First-principles data

With DFT-PBEsol, we obtain for Cd3HgZn6S10 [Pm] a volume of 21.4 Å³/atom.
With DFT (LDA), we obtain for Ga3PAs2 [C2/m] a volume of 17.6 Å³/atom.
Calculations on K2AgVS4 [Fddd] with DFT-PBEsol yield a volume of 25.2 Å³/atom. Measurements on it find a volume of 26.18 Å³/atom (diffraction).
Calculations on Sc2SbAsO6 [Pm] with DFT (r2SCAN) yield a volume of 14.7 Å³/atom.
With SCAN+rVV10, we obtain for Au2InBSe4 [I-4] a volume of 22.5 Å³/atom.
Calculations on K3MoSe4 [I-43m] with MACE-MPA-0 (machine-learned potential) yield a volume of 33.2 Å³/atom.
With optB88-vdW, we obtain for TiNbRuAl5 [P4/mmm] a volume of 15.7 Å³/atom.
Calculations on VCu5 [P2/m] with DFT-PBEsol yield a volume of 11.9 Å³/atom.
Calculations on FeSc2SiGe [Imm2] with DFT-PBEsol yield a volume of 16.1 Å³/atom.
Calculations on Ag4Al3 [R3] with PET-MAD-S 1.6 (machine-learned potential) yield a volume of 16.5 Å³/atom.
With EAM (force field), we obtain for TiMoCo6 [Pmm2] a volume of 12.4 Å³/atom.
With Stillinger-Weber (force field), we obtain for CdHgZn6Te3Se5 [Cm] a volume of 26.1 Å³/atom.